First-principles data

Within DFT (r2SCAN), Zn<sub>3</sub>Cd<sub>4</sub>S<sub>5</sub>Te<sub>2</sub> (space group R3m) (-0.5% biaxial strain in the (0001) plane) is found to have a lattice parameter a of 4.099 Å, a c-axis lattice parameter of 72.57 Å, a mass density of 5.008 g/cm3, a mean nearest-neighbour distance of 2.480 Å, a shortest Cd–neighbor distance in the first coordination shell of 2.504 Å and a distance from cadmium to the furthest atom in its first coordination sphere of 2.800 Å.
Within optB86b-vdW, CuNi<sub>4</sub>Ta (space group F-43m) is found to have an average volume per atom of 12 Å³ per atom.
GaCaGeH (space group P3m1) was studied in hybrid DFT (HSE06), where its theoretical E<sub>gap</sub> equals 1.0 eV.
NbZrGe<sub>2</sub>Sb<sub>2</sub> (space group P4mm) was studied in rev-vdW-DF2, where its electronic DOS in a window of about ±0.2 eV centered on the Fermi energy equals 0.306 states/eV per atom.
LaInGe (space group C2/m) was studied in hybrid DFT (HSE06), where its electronic DOS in a window of about ±0.2 eV centered on the Fermi energy equals 0.243 states/eV per atom.
Within optB88-vdW, Pb<sub>7</sub>Y<sub>4</sub>Ge (space group Cm) (remark: doubtful) is found to have an electronic DOS in a window of about ±0.4 eV centered on the Fermi energy of 0.571 states/eV per atom.
Within CHGNet 0.3.0 (machine-learned potential), Ni<sub>2</sub>BaP<sub>2</sub> (space group I4/mmm) (at 4.5 GPa) is found to have a lowest zone-centre optic mode frequency (negative when imaginary) of 88.53 cm^-1.
WO<sub>2</sub>Cl<sub>2</sub> (space group Pmc2<sub>1</sub>) (-3% biaxial strain in the (100) plane, other dimensions held) was studied in M08-SO, where its theoretical minimum vertical band gap equals 5.355 eV. Measurements on unstrained WO2Cl2 (Cc) find a band gap of 2.8 eV (UV-vis diffuse reflectance).